Calculated properties

| Compound | Symmetry | Case | Theory | Remark | Result | observed |
|---|---|---|---|---|---|---|
| AcTaO4 | Cmc2_1 | - | r²SCAN+rVV10 | - | mean atomic volume 14.1 Å³/atom | - |
| Y3Te2S | P-3m1 | - | vdW-DF-cx | - | mass per unit volume 5.97 g/cm^3; signed distance to the hull of all other phases (positive above) 59 meV/atom; electronic density of states at the Fermi level N(E_F) 0.71 per eV per atom | - |
| BaRuTeO6 | P312 | - | Boltzmann equation in r²SCAN | without scattering by spins | ratio of the largest to the smallest principal lattice thermal conductivity at 300 K calculated with r2SCAN 1.98; r2SCAN phonon thermal conductivity κ_ph in the direction of poorest heat conduction at 300 K 3.26 W/mK; average lattice thermal conductivity at 300 K from the Boltzmann transport equation with r2SCAN 5.38 W/mK | - |
| Sr2CaTeO6 | P2_1/c | - | Boltzmann equation in r²SCAN | - | coherence fraction κ_C/(κ_P + κ_C) at 300 K from r2SCAN BTE calculations 11.09 %; ratio of κ_L in the most conductive direction to that in the least conductive at 300 K (Boltzmann transport, r²SCAN) 1.17; κ_lat along the lowest-conductivity axis (T = 300 K, BTE, r²SCAN) 2.50 W/mK; r2SCAN average phonon linewidth-to-frequency ratio at 300 K 2.5 %; average lattice thermal conductivity at 300 K from the Boltzmann transport equation with r2SCAN 2.69 W/mK | - |
| galena (PbS) | - | - | r²SCAN+rVV10 | - | mean atomic volume 26.2 Å³/atom | volume = 25.98 Å³/atom (200 K, diffraction) |
| Bi2MgMnO6 | R3 | - | r²SCAN+U, with HSE06's ε∞ | - | highest zone-centre vibrational frequency including the LO shift 684 cm⁻¹; refractive index for light polarised along the slowest principal axis 2.48 | - |
| Sc5SbTe4 | I4/m | - | anisotropic Eliashberg theory in r²SCAN | - | anisotropic Eliashberg T_c (r2SCAN) 1.9 K | - |
| MgO | Pm-3m | - | DFT-r2SCAN | - | mass per unit volume 3.69 g/cm^3; signed distance to the hull of all other phases (positive above) 805 meV/atom | MgO (periclase, Fm-3m): density = 3.58 g/cm³ (298 K) |
| Cu7Al | Fm-3m | - | DFT-r2SCAN | - | G-modulus 56 GPa; E 150 GPa | - |
| V13Re2(023) slab | P-1 | - | DFT-r2SCAN | - | work function φ 4.78 eV | - |
| NaCaMgFeSi4O12 | C2 | - | r²SCAN+U | without LO-TO splitting | highest phonon wavenumber at q = 0 (without LO–TO splitting) 1048 cm⁻¹ | - |
| Zr2Cd3 | I4/mmm | spin-orbit: if heavy | anisotropic Eliashberg theory in r²SCAN | - | superconducting transition temperature from anisotropic Eliashberg theory in r2SCAN, including any correction for spin-orbit coupling 2.8 K | - |
| Cs3MnF7 | P4/mbm | - | HSEsol | the magnetic order is undecided | net spin moment 0.27 μ_B/atom | - |
| TiCu4Si3 | P4/mmm | - | DFT-r2SCAN | - | mass per unit volume 5.87 g/cm^3; cohesive energy 4.43 eV atom⁻¹; electronic density of states at the Fermi level N(E_F) 0.288 per eV per atom | - |
| GaSiO3 | I41/a | - | DFT-HSE06 | - | theoretical smallest direct band-gap energy E_g,dir 4.66 eV; theoretical E_gap with SO coupling 4.61 eV | - |
| zincblende CdS | F-43m | - | DD-r²SCANH with spin-orbit coupling | - | excess of the smallest direct bandgap over the fundamental bandgap at the DD-r2SCANH level 0.00 eV | - |
| ThO2 | Fm-3m | - | DFT-HSE06 | - | enthalpy of formation -4.03 eV atom⁻¹ | formation enthalpy = -291.6 kcal/mol (298 K) |
| CuAl5Te8 | P-42m | - | r²SCAN+rVV10 | - | mass per unit volume 4.80 g/cm^3; signed distance to the hull of all other phases (positive above) 8 meV/atom; cohesive energy 3.55 eV atom⁻¹ | - |
| CuGeO3 | R-3 | - | r²SCAN+U | - | phonon mean free path at 50% cumulative lattice thermal conductivity at 300 K (BTE, r2SCAN+U) 39.6 nm; Γ_4ph/Γ_total of heat-carrying phonons at 300 K (r2SCAN+U, BTE) 28.3 % | - |
| ilmenite-type CaSnO3 | - | temperature: 300, grain: 20 | DFT-PBEsol | - | κ_L along the c axis at 300 K from the phonon BTE with PBEsol 8.44 W/mK | CaSnO3 (Pnma): thermal conductivity = 0.0327 W/(cm K) (ceramic, 318.7 K, sample density 5.08 g/cm3, water absorption 0.57%, longitudinal heat flow) |
| Ga3O3(AsO4) | R3m | - | DFT-r2SCAN | - | enthalpy of formation -1.83 eV atom⁻¹ | - |
| ZnFe2V3O11 | P-1 | - | r²SCAN+U | - | mass per unit volume 4.03 g/cm^3; signed distance to the hull of all other phases (positive above) 18 meV/atom | - |
| Ni4InSb | Cmcm | - | r²SCAN+rVV10 | - | mean atomic volume 13.9 Å³/atom | - |
| Y2MgS3 | P-3m1 | - | DFT-r2SCAN | - | 300 K resistivity of 8-nm-wide square nanowires from r2SCAN, corrected for spin-orbit interaction where applicable 54.7 uOhm cm; r2SCAN Drude scattering time τ of electrons at 300 K, including any SOC correction 7.2 fs; electron-phonon resistivity at 77 K in the Ziman approximation 9.06 uOhm cm; ħω_p (r2SCAN, incl. any SOC correction) 3.52 eV; phonon-limited TCR at 300 K (r2SCAN, including any SOC correction) 0.361 % per K; resistivity anisotropy ρ_max/ρ_min (r2SCAN, with any spin-orbit correction) 13.35 | - |